Computed values

LaRb₃Cl₆ (C2/m, #12) by SCAN → calculated lowest direct band-gap energy E_dir 5.543 eV
AlGa₄BN₆ (R3, #146), +1% [0001] uniaxial strain by DFT-HSE06 → calculated lowest direct band-gap energy E_dir 3.970 eV
W₃S₅Te (Cm, #8) by DD-PBE0 → calculated lowest direct band-gap energy E_dir 1.502 eV
double perovskite TaAlSr₂O₆, +3% (110) biaxial strain by DFT-HSE06 → calculated lowest direct band-gap energy E_dir 4.916 eV
rhombohedral Al₄C₃, -3% [11̄00] uniaxial strain by DFT-r2SCAN → calculated lowest direct band-gap energy E_dir 2.305 eV
SrN₃F (P2₁/m, #11) by DD-r2SCANH → calculated lowest direct band-gap energy E_dir 7.853 eV
In₄YAs₅ (I4̄m2, #119) by HISS → calculated lowest direct band-gap energy E_dir 1.178 eV
MgSc2SiN4 (I-42m) by DFT-HSE06 → calculated lowest direct band-gap energy E_dir 4.122 eV
ordered Ga₀.₆Al₀.₄As₀.₂Sb₀.₈ (Imm2, #44), -1.5% [010] uniaxial strain by GW (G0W0@HSE06) → calculated lowest direct band-gap energy E_dir 1.282 eV
MgZnTe2 (I-42d) by HSEsol+SOC → calculated lowest direct band-gap energy E_dir 2.428 eV
CsKCd2As2 (P-3m1) by r2SCANh → calculated lowest direct band-gap energy E_dir 0.646 eV
Cs₂TeO₄ (I4/mmm, #139) by DFT-HSE06 (remark: doubtful: two programs disagree under PBEsol) → calculated lowest direct band-gap energy E_dir 3.619 eV
CdAg₂SiSe₄ (I4̄2m, #121), -0.5% [001] uniaxial strain by DFT-r2SCAN → calculated lowest direct band-gap energy E_dir 0.857 eV
Ga2AlN3 (Imm2) by M06 → calculated lowest direct band-gap energy E_dir 4.439 eV; vs measured: Ga2AlN3 (alloy, P63mc): band gap 4.09 eV (film, photoluminescence peak)
In₇PAs₆ (R3m, #160), +1% [112̄0] uniaxial strain by HISS → calculated lowest direct band-gap energy E_dir 0.862 eV, strain energy 0.795 meV per atom, axial stress under uniaxial loading (tensile positive) 0.922 GPa
ZnTe, +2.25% (111) biaxial strain by WC → calculated lowest direct band-gap energy E_dir 0.834 eV; vs measured: unstrained ZnTe (zinc blende, F-43m): band gap 2.25 eV